Computed values

| Crystal | Symmetry | Case | Theory | Result | observed |
|---|---|---|---|---|---|
| Th2In | I4/mcm | - | r2SCAN meta-GGA | density of states within about 0.2 eV of the Fermi energy 0.966 states/eV per atom | - |
| Li2AgAlN2 | Pmn21, orthorhombic | external pressure of 6 GPa | PBE0@PBE | calculated smallest valence-to-conduction band gap at the same k-point 2.057 eV | - |
| ZnSiN2 | R3m, rhombohedral | - | DFT (PBEsol) | Debye temperature (elastic) 664.6 K | - |
| Li3In2 | P-3m1, trigonal | - | vdW-DF-cx | ΔH_f -0.2 eV/atom | Li3In2 (R-3m): formation enthalpy -130.5 kJ/mol (298 K, solution calorimetry in liquid tin) |